Computed values

Within PBE+D3(BJ), ordered Zn0.25Cd0.75Se (I-42m) is found to have a volume per atom of 23.4 A^3/atom.

Within SevenNet-0 (machine-learned potential), Sc2TaNbO8 (Immm) is found to have a Hill-averaged shear modulus GH of 78.47 GPa, a Hill Young's modulus EH of 205.3 GPa, a highest zone-center phonon frequency of the computed cell of 756.1 cm⁻¹, a VRH Poisson's ratio of 0.308, a longitudinal acoustic velocity (polycrystalline average) of 7.153 km/s and a transverse sound velocity vt of the polycrystalline aggregate of 3.764 km/s.

A 2D sheet of SnSSe (P3m1) (2-layer stack) was studied in PET-MAD-S 1.6+D3(BJ) (machine-learned potential), where its energy of cleavage equals 0.31 J m-2.

As measured, Li2ZnGe (F-43m) has a volume of 14.28 Å³/atom (diffraction). Within PBEsol, Li2ZnGe (F-43m) is found to have a volume per atom of 14.2 A^3/atom.

A neutral Ta-on-Hf antisite in HfTaNb2N4 (P3m1) (32-atom cell) was studied in RPBE, where its density of states within about 0.4 eV of the Fermi energy equals 0.257 states/eV per atom.

When bulk InTe (tetragonal TlSe-type, I4/mcm) is measured, the band gap is 0.4 eV (77 K, scanning tunnelling spectroscopy). Within PBE+D3(BJ), the (010) surface plane of InTe (C2/m) (thickness t = 6.7 Å) is found to have a theoretical minimum direct band gap of 0.307 eV.

A neutral vacant Al site (Va_Al) in ordered In0.6Al0.4P (Imm2) (30-atom host supercell) was studied in PBEsol (remark: doubtful), where its M_tot per cell equals 0.451 μB and its maximum local spin moment equals 0.083 μB.

ZrSn2GeSi2N8 (Pm) was studied in LDA (remark: doubtful: the cell and its end members may not have kept one structure), where its energy of mixing ΔE_mix (reference states: Sn3GeSi2N8 and Zr3GeSi2N8, both in space group Pm) equals -4.857 meV per atom.